Simulation summary

CrMn2As3 in Pm | PBE | highest spin magnetic moment among all atomic sites: 2.240 μB
orthorhombic Cr2PtBC in Cmcm | PBE | highest spin magnetic moment among all atomic sites: 0.290 μB
tetragonal Rb2CdFeF6 in P4/mmm | PBE+U | highest spin magnetic moment among all atomic sites: 3.770 μB
triclinic BaNiP2O7 in P-1 | r²SCAN | highest spin magnetic moment among all atomic sites: 1.720 μB
cubic Mo4InSe8 in F-43m | r²SCAN | highest spin magnetic moment among all atomic sites: 0.254 μB
orthorhombic Fe2OSe in Cmmm, (001) in-plane biaxial strain of -1% | optB86b-vdW+U | highest spin magnetic moment among all atomic sites: 3.475 μB
FeTe, 2D sheet | r²SCAN | highest spin magnetic moment among all atomic sites: 2.602 μB
tetragonal Bi2FeAlO6 in P4/mmm | revPBE (remark: doubtful) | highest spin magnetic moment among all atomic sites: 2.297 μB
tetragonal NaCoCrF6 in P42nm | r²SCAN | highest spin magnetic moment among all atomic sites: 2.910 μB
monoclinic MnB3C in P21/c | PBE | highest spin magnetic moment among all atomic sites: 0.000 μB
tetragonal VO2 in I41/amd, pressure: 3 GPa | PBE+U | highest spin magnetic moment among all atomic sites: 1.022 μB
orthorhombic La3MnPbO8 in Cmcm | PBE+U | highest spin magnetic moment among all atomic sites: 1.960 μB
Ag2Co3TaO8 in C2/m | r²SCAN | highest spin magnetic moment among all atomic sites: 2.840 μB
Tl2CoCrF7 in Imma | PBE+U | highest spin magnetic moment among all atomic sites: 2.920 μB
VCrCl6, 2D sheet, under an in-plane biaxial strain of +0.75% | PBE | highest spin magnetic moment among all atomic sites: 2.662 μB
Ag3MnO3 in P42/mnm | PBE+U | highest spin magnetic moment among all atomic sites: 3.820 μB
TiBiAl2O6 in R32 | HSE06 | highest spin magnetic moment among all atomic sites: 0.766 μB
orthorhombic La2Fe2Zn3Sn in Cmcm | PBE | highest spin magnetic moment among all atomic sites: 2.450 μB
trigonal KFeSe2O8 in P321 | PBE+U | highest spin magnetic moment among all atomic sites: 4.340 μB
tetragonal Li12ReMoN8 in P-4m2 | r²SCAN | highest spin magnetic moment among all atomic sites: 0.590 μB
trigonal Ba2MnSnO6 in P-3m1 | PBE | highest spin magnetic moment among all atomic sites: 2.761 μB
Li3Al2NiO6 in C2/m | MS2 | highest spin magnetic moment among all atomic sites: 0.829 μB
cubic SnFe3Mn4O12 in Im-3 | PBE+U | highest spin magnetic moment among all atomic sites: 4.250 μB
rhombohedral KNiP3O9 in R3, (11-20) in-plane biaxial strain of +0.75% | PBE | highest spin magnetic moment among all atomic sites: 1.656 μB | strain energy E_s: 0.207 meV per atom | average in-plane stress (σ_xx + σ_yy)/2 (tensile > 0): 0.605 GPa
MnAs2F12 in I-42d | r²SCAN | highest spin magnetic moment among all atomic sites: 4.660 μB
monoclinic MgMnGe2O6 in C2/c | PBE+U | highest spin magnetic moment among all atomic sites: 4.620 μB
monoclinic H4MnO2BrCl in Cm, +1.5% strain along the [010] axis, no transverse cell relaxation | HSE06 | highest spin magnetic moment among all atomic sites: 4.601 μB
orthorhombic Nd2CuO4 in Fmmm | r²SCAN | highest spin magnetic moment among all atomic sites: 2.861 μB [observed: Nd2CuO4 (I4/mmm): ordered moment 1.3 μB (for Nd, 0.4 K, neutron diffraction)]
trigonal NbW3CrN5 in P3m1, (0001) in-plane biaxial strain of -1% | PBEsol (remark: doubtful) | highest spin magnetic moment among all atomic sites: 0.474 μB
orthorhombic Cs2MnTe2 in Ibam, uniaxial strain ε = -1.5% along [010] | PBEsol | highest spin magnetic moment among all atomic sites: 4.072 μB | strain energy E_s: 0.943 meV per atom | uniaxial tensile stress (negative in compression): -0.415 GPa
LiCuPO4 in R-3 | PBE (remark: not the ground state) | highest spin magnetic moment among all atomic sites: 0.536 μB
cubic CaCr3Ti4O12 in Im-3 | PBE+U | highest spin magnetic moment among all atomic sites: 3.730 μB